crystal & space group & case & method & remark & result & measured \\
\hline
InGaBAs3 & Cm & - & r2SCAN meta-GGA & - & hole mass (harmonic mean over directions) 0.107 m_e & - \\
full-Heusler NbFe$_{2}$Al & - & biaxial ε$_{∥}$ = +1%, (110) plane & LC-ωPBE & - & computed band gap 5.55 eV & - \\
LiI & P$\bar{3}$m1, #164 & +1% axial strain along [1$\bar{1}$00] at fixed cross-section & DD-r2SCANH & - & computed smallest direct gap 6.668 eV & unstrained LiI (NaCl structure, Fm-3m): band gap 6.1 eV \\
HgGaBr$_{4}$ & P$\bar{1}$, #2 & cell parameters taken from HgGaCl$_{4}$ & RS-DDH & - & computed band gap 3.74 eV & - \\
PbAt$_{2}$ & P6$_{3}$mc, #186 & +2.4% axial strain along [11$\bar{2}$0] at fixed cross-section & DFT-LDA & - & computed band gap 1.31 eV & - \\
BiNbO4 & I41/a & - & HISS & - & computed band gap 4.70 eV & BiNbO4 (Pnna): optical gap 3.08 eV (at an unstated temperature, by diffuse reflectance, on a polycrystal) \\
Ni$_{3}$FeAl$_{4}$ & P4/mmm, #123 & - & GGA-PBEsol & - & elastic constant C33 227.2 GPa; elastic constant C44 131.2 GPa; Poisson's ratio (Hill average) 0.289; longitudinal speed of sound in a polycrystal 6.979 km/s; transverse speed of sound in a polycrystal 3.804 km/s; elastic Debye temperature 557.3 K & - \\
L12 YPd$_{3}$ & Pm$\bar{3}$m, #221 & - & GGA-PBEsol & - & resistivity at 300 K 10.4 μΩ cm & - \\
SrHfV$_{2}$O$_{8}$ & P$\bar{3}$m1, #164 & - & r2SCAN meta-GGA & - & computed band gap 3.55 eV & - \\
ordered ScSi$_{0.5}$Ge$_{0.5}$Se$_{3}$ & R3, #146 & - & PET-OMAD-S+D3(BJ) (machine-learned potential) & - & energy of formation -0.99 eV per atom & - \\
alpha-SrSiO$_{3}$ & C2/c, #15 & biaxial ε$_{∥}$ = -1.6%, (100) plane & r2SCAN meta-GGA & without LO-TO splitting & top optical phonon 1163 cm⁻¹ & - \\
TiZr3SSe7 & P3m1 & +0.5% biaxial strain in the (0001) plane & HISS+SOC & - & computed smallest direct gap 1.101 eV & - \\